Calculated properties

compound  space group  system  theory  remark  result  observed
Cs3TlF4  R3m  -  hybrid DFT (HSE06)  -  calculated band gap 5.19 eV  -
V4NiGaC2  P-6m2  -  MS1  -  volume 11.2 Å³/atom  -
NiRe2O8 (nickel perrhenate)  P-3m1, #164  -  DFT-PBEsol  -  calculated band gap 1.54 eV  -
BaSiTeO6  P-6c2, #188  -  vdW-DF2  -  mean electron effective mass 0.54 m_e  -
WSSe  P3m1, #156  -  r2SCAN+D3(BJ)  -  volume 19.2 Å³/atom  -
YCaGe2  Amm2, #38  -  PET-OMAD-S (machine-learned potential)  -  bulk modulus 66 GPa  -
VGe2 (vanadium digermanide)  I4/mmm, #139  -  rSCAN  -  density of states within about 0.2 eV of the Fermi level 0.411 states/eV per atom; mean Fermi velocity 5.146 10⁵ m/s  -
SrAs3 (strontium triarsenide)  C2/m, #12  on the lattice of BaAs3  DFT (r2SCAN)  -  lowest optical phonon at the zone centre (negative if imaginary) 46.55 cm⁻¹  -
LiAg4Br5  I4/m  -  DFT (r2SCAN)  -  lowest optical phonon at the zone centre (negative if imaginary) 35.90 cm⁻¹  -
Nb4Ta2C3  P-3m1, #164  -  LDA (VWN)  -  density of states within about 0.2 eV of the Fermi level 0.331 states/eV per atom  -
HgZn2O3  R-3m, #166  -  DFT (r2SCAN)  -  volume 12.0 Å³/atom  -
CaN2Cl2  C2/m, #12  +2.4% biaxial strain in the (001) plane, other dimensions held  HSE06+D3  -  lowest optical phonon at the zone centre (negative if imaginary) 23.61 cm⁻¹  -
In3Rh2Zr3  P-62m, #189  -  DFT (r2SCAN)  -  resistivity from phonons at 300 K (in the basal plane) 50.96 μΩ cm; resistivity from phonons at 300 K (along c) 15.02 μΩ cm; electron-phonon coupling constant λ 0.294; electrons' mean free path at 300 K 8.262 nm  -
ZnLa2BaS5  I4/mcm, #140  -  DFT-PBEsol  -  lowest optical phonon at the zone centre (negative if imaginary) 62.82 cm⁻¹; mean electronic relative permittivity 7.273; long-wavelength refractive index (mean over directions) 2.697  -
BiLi4RbCsSb  Pmm2, #25  at 4 GPa  vdW-DF2  -  calculated band gap 0.76 eV  -
LaO (lanthanum monoxide)  Fm-3m, #225  -  DFT-PBEsol  -  shear modulus (Hill average) 71.23 GPa; Young's modulus (Hill average) 183.0 GPa; elastic constant C11 288.1 GPa; elastic constant C12 68.17 GPa; elastic constant C44 52.89 GPa; highest zone-centre vibration of the computed cell 347.7 cm⁻¹  -
ZnS  P3m1  +2% biaxial strain in the (10-10) plane  hybrid DFT (HSE06)  -  lattice constant c 31.96 Å; density 3.956 g/cm³; mean distance to the nearest neighbour 2.356 Å; shortest distance from Zn to its first shell of neighbours 2.355 Å; longest distance from Zn to its first shell of neighbours 2.382 Å; strain normal to the (10-10) plane -1.543 %  unstrained ZnS (phase not stated): density 4.09 g/cm³ (298 K, CVD)
In2Pt  Fm-3m, #225  +2.4% biaxial strain in the (111) plane, other dimensions held  PET-OMAD-S (machine-learned potential)  -  lowest optical phonon at the zone centre (negative if imaginary) 118.3 cm⁻¹  -
HfAuZnIn  F-43m  -  DFT-PBEsol  -  lowest optical phonon at the zone centre (negative if imaginary) 91.13 cm⁻¹; electrons' mean free path at 300 K 5.189 nm  -
rock-salt zirconium monocarbide  -  +2% uniaxial strain along [111]  DFT (r2SCAN)  -  lowest optical phonon at the zone centre (negative if imaginary) 387.0 cm⁻¹  -
KNaNb2O6 (KNN)  R3m, #160  -  r2SCAN+D3(BJ)-ATM  -  static dielectric constant 60.5  KNaNb2O6 (alloy, Amm2): static permittivity 250 (90% dense, 295 K, impedance analyser at 100 kHz)
PdNi  R-3m, #166  -  DFT (r2SCAN)  doubtful: the result may have an error that comes from the set-up or the analysis  lowest optical phonon at the zone centre (negative if imaginary) -74.95 cm⁻¹  -
IrMoZrHf  P4mm, #99  -  DFT (LDA)  doubtful: it includes the strain energy of another functional's geometry  formation energy -0.48 eV/atom  -
Sc3Co2Ga  P4/mmm  -1.2% uniaxial strain along [001]  PBEsol+DMFT  -  largest lasting moment of a d shell in the paramagnet 0.363 μB; largest instantaneous moment of a d shell 1.461 μB; mass enhancement of the quasiparticles 1.559  -
SeS (selenium monosulfide)  P1, #1  +3% biaxial strain in the (010) plane  HSEsol  -  calculated band gap 2.32 eV  -
TaMoSi2As2  P4mm  -  r2SCAN+SOC  -  volume 15.7 Å³/atom  -
HfTi2Fe  Immm  -  hybrid DFT (HSE06)  -  volume 16.2 Å³/atom  -
Ti5HfN6  P-6m2, #187  -  PET-MAD-S 1.6 (machine-learned potential)  -  volume 9.8 Å³/atom  -
Hf2TiS4Se2  Cm  -  DFT (LDA)  -  formation energy -1.49 eV/atom  -
Ga3In2P4Sb  Cm  on the lattice of Ga3In2As4Sb  DFT-PBEsol  without LO-TO splitting  highest zone-center phonon frequency 315 cm-1  -
Mg2SeTe  I-42d, #122  -1.2% biaxial strain in the (001) plane  DFT-PBEsol  -  volume 29.3 Å³/atom  -
InO (indium monoxide)  I4/mmm, #139  -1% biaxial strain in the (001) plane  r2SCANh  -  calculated smallest direct gap 1.802 eV  -